Simulation summary

Calculations on monoclinic Al2Au3Mg4Pd in C2, #5 with DFT-PBEsol yield a calculated Eg of 0.00 eV.
With DFT-PBEsol, we obtain for orthorhombic ordered In0.2Al0.8P0.6As0.4 in Imm2, #44 (-2.4% isotropic strain within the (001) plane) a mean atomic volume of 21.8 Å³ per atom.
With DFT-HSE06, we obtain for MgTe in F-43m (+4.5% shear strain between [001] and [110]) a calculated direct gap Eg,dir of 3.113 eV. In the lab, unstrained MgTe (F-43m) shows a band gap of 3.6 eV.
Calculations on hexagonal AgAl2CuO4 in P-6m2, #187 (-2.4% isotropic strain within the (0001) plane) with DFT-r2SCAN yield a mean atomic volume of 10.0 Å³ per atom.
With DFT-PBEsol, we obtain for cubic In5Sr in F-43m, #216 a mean atomic volume of 27.7 Å³ per atom.
Calculations on cubic Cu3Sn in Pm-3m, #221 with optB88-vdW yield a lowest optical-branch frequency at the BZ center (negative for an imaginary mode) of 88.70 cm-1.
Calculations on monoclinic Ca6O2Se3 in C2/m, #12 with DFT-HSE06 yield a calculated direct gap Eg,dir of 1.063 eV.
With DFT-r2SCAN, we obtain for YScInN3 in Imm2 (-1% biaxial strain in the (001) plane) a lattice parameter a of 3.294 angstrom, a unit-cell edge length b of 4.680 angstrom, a c of 9.950 angstrom, a mass per unit volume of 6.294 g cm⁻³, a mean nearest-neighbour distance of 2.293 angstrom and a shortest Y–X distance (X in the first shell) of 2.343 angstrom.